Computed values

Compound; Space group; Case; Method; Remark; Result; lab value
ordered Sc0.75Al0.25N; I4/mmm, #139; +1% biaxial strain in the (001) plane; DFT-PBEsol; -; "E_strain 2.676 meV per atom; average in-plane stress (σxx + σyy)/2 (tensile > 0) 4.165 GPa"; -
MoS3SeTa; P3m1, #156; -1% uniaxial strain along [1-100]; RPBE; -; DOS within ~0.2 eV of EF 0.420 states/eV per atom; -
Al2Ge2Y; P-3m1, #164; -; DFT-PBE; -; volume per atom 21.1 Å³/atom; volume = 20.52 Å³/atom (diffraction)
MoN2Nb; P-6m2, #187; at 2.5 GPa; DFT-PBEsol; -; relative volume change -0.694 %; -
Cd2SeTe; P-4m2; -; DFT-PBEsol; -; "GH 14.88 GPa; modulus of elasticity (Hill average) 40.38 GPa; energy difference ΔE with respect to the P3m1 phase -5.71 meV per atom; ν_VRH 0.357; vL (polycrystal) 3.394 km/s"; -
monoclinic HfO2; P21/c; +3% biaxial strain in the (001) plane; DFT (r2SCAN); doubtful; harmonic average of the effective mass of holes over crystal directions 2.485 m_0; -
AlClO; Pmmn, #59; +1% uniaxial strain along [100]; PBE+D3(BJ); -; "E_strain 0.762 meV per atom; uniaxial normal stress (compression negative) 1.753 GPa"; -
PtSe2Te4W2; P3m1, #156; -; DFT-PBE; doubtful: it includes the strain energy of another functional's geometry; ΔEf -0.02 eV atom⁻¹; -